{"formula": "Ag5Sn", "sg": "R32", "case": "+2.4% biaxial strain in the (10-10) plane", "xc": "r²SCAN", "remark": "without LO-TO splitting", "highest-frequency Γ mode without LO–TO splitting [cm-1]": 139}
{"formula": "ordered Ga0.5Al0.5As0.25Sb0.75", "sg": "R3m", "case": "on the lattice of Ga2Al2PSb3", "xc": "HSE06", "calculated E_gap [eV]": 0.21}
{"formula": "Sn2AsS", "sg": "R-3m", "xc": "WC", "remark": "doubtful", "Fermi-surface average of v_F [10⁵ m/s]": 6.736}
{"formula": "HfTi2N2", "sg": "Immm", "case": "at 7.5 GPa", "xc": "PBEsol", "mean density of states in a window of roughly ±0.2 eV centred on E_F [states/eV per atom]": 0.384}
{"formula": "Cr2InB2", "sg": "Cmmm", "xc": "HSE06", "lowest optical-branch frequency at the BZ center (negative for an imaginary mode) [cm-1]": 116.1}
{"formula": "ScNaTe2", "sg": "R3m", "xc": "HSE06", "calculated E_gap [eV]": 1.61, "observed": "ScNaTe2 (R-3m): band gap 1.2 eV (powder, optical absorption)"}
{"formula": "Zn2SnTe4", "sg": "I-4", "xc": "WC", "volume [Å^3/atom]": 30.6}
{"formula": "ordered Hf0.25Zr0.75IrAs", "sg": "P-43m", "xc": "AM05", "B_0 [GPa]": 175}
{"formula": "Hg6BeS2Se5", "sg": "R3m", "xc": "r²SCAN", "lowest optical-branch frequency at the BZ center (negative for an imaginary mode) [cm-1]": 13.05}
{"formula": "YWN3", "sg": "Ama2", "xc": "HSE06", "calculated minimum vertical band gap [eV]": 2.729}
{"formula": "NaSrRhF6", "sg": "P312", "xc": "AM05", "remark": "doubtful", "electron effective mass [m_0]": 4.57}
{"formula": "ordered Ca2AsBr0.5I0.5", "sg": "R-3m", "xc": "PBEsol", "Debye temperature derived from elastic moduli [K]": 256.0}
{"formula": "Mg2Nb2Ti", "sg": "I4/mmm", "xc": "r²SCAN", "remark": "without LO-TO splitting", "highest-frequency Γ mode without LO–TO splitting [cm-1]": 252}
{"formula": "Ti2AlC", "sg": "R-3m", "xc": "HSE06", "lowest optical-branch frequency at the BZ center (negative for an imaginary mode) [cm-1]": 182.9}
{"formula": "CuPtNiAl3", "sg": "P4mm", "xc": "HSE06", "calculated E_gap [eV]": 0.00}
{"formula": "bismuth oxytelluride", "sg": "I4/mmm", "case": "-1.6% biaxial strain in the (001) plane", "xc": "MACE-MPA-0 (machine-learned potential)", "volume [Å^3/atom]": 20.3}
{"formula": "InScO3", "sg": "Imma", "xc": "HSE06", "volume [Å^3/atom]": 12.2}
{"formula": "Sn6AsP5", "sg": "Cm", "xc": "SCAN+rVV10", "electron effective mass [m_0]": 0.10}
{"formula": "NiPtAs2", "sg": "P-3m1", "xc": "HSEsol", "mean density of states in a window of roughly ±0.2 eV centred on E_F [states/eV per atom]": 0.344, "Fermi-surface average of v_F [10⁵ m/s]": 7.944}
{"formula": "indium orthovanadate-III", "case": "-0.8% uniaxial strain along [100]", "xc": "r²SCAN", "a-axis lattice constant [Å]": 5.699, "unit-cell edge length b [Å]": 8.558, "lattice parameter c [Å]": 6.665, "D_calc [g cm⁻³]": 4.695, "avg. NN distance r_NN [Å]": 1.775, "shortest V–X distance (X in the first shell) [Å]": 1.659, "observed": "InVO4 (Cmcm): a = 5.733, b = 8.501, c = 6.559 Å (powder XRD, on the paper's own axes); unstrained InVO4 (phase not stated): density 4.61 g/cm³ (crystalline phase)"}
{"formula": "YNiSi2", "sg": "R-3m", "xc": "PBEsol", "e-ph resistivity at 300 K (I ∥ ab) [micro-ohm cm]": 12.57, "phonon-limited resistivity along the c axis at 300 K [micro-ohm cm]": 17.52, "dimensionless electron–phonon coupling λ_el-ph": 0.259, "average distance an electron travels between collisions at 300 K [nm]": 11.36}
{"formula": "cadmium metasilicate", "sg": "R-3", "xc": "SevenNet-0 (machine-learned potential)", "lowest optical-branch frequency at the BZ center (negative for an imaginary mode) [cm-1]": 108.2}
{"formula": "BaBiSbO6", "sg": "P312", "xc": "MN12-L", "calculated E_gap [eV]": 2.30}
{"formula": "Pt2IBr3", "sg": "P1", "case": "-1% biaxial strain in the (001) plane", "xc": "r²SCAN", "total energy per atom referenced to zero strain [meV per atom]": 0.368, "average in-plane normal stress (+ tensile, − compressive) [GPa]": -0.205}
{"formula": "In3SnPb2Sb3", "sg": "R3", "xc": "HSE06", "E_f [eV atom⁻¹]": 0.00}
{"formula": "SnB2ZrS3O3", "sg": "P1", "xc": "r²SCAN+rVV10", "electron effective mass [m_0]": 1.38}
{"formula": "Ti3Sn2S5Se5", "sg": "P3m1", "case": "at 4 GPa", "xc": "rVV10", "mean density of states in a window of roughly ±0.4 eV centred on E_F [states/eV per atom]": 0.323}
{"formula": "TiTeH2", "sg": "R-3m", "xc": "r²SCAN+rVV10", "D_calc [g cm⁻³]": 5.694, "avg. NN distance r_NN [Å]": 2.151, "a-axis lattice constant [Å]": 3.382, "lattice parameter c [Å]": 31.36, "mean Ti-site bond distance (CN = 7) [Å]": 2.025}
{"formula": "RuPdAl2", "sg": "Fm-3m", "xc": "LDA", "mean density of states in a window of roughly ±0.2 eV centred on E_F [states/eV per atom]": 0.344, "Fermi-surface average of v_F [10⁵ m/s]": 5.075}
{"formula": "sodium germyl", "sg": "P21/m", "xc": "PBEsol", "remark": "doubtful: it relaxed to a cell whose proportions differ from the given one's by over 8%", "low-frequency dielectric constant": 9.5}
{"formula": "RuAl2", "sg": "I4/mmm", "xc": "optPBE-vdW", "E_f [eV atom⁻¹]": -0.66}
{"formula": "manganese diantimonide", "sg": "Pnnm", "xc": "HSE06", "remark": "doubtful: it relaxed to a cell whose proportions differ from the given one's by over 8%", "volume [Å^3/atom]": 25.6}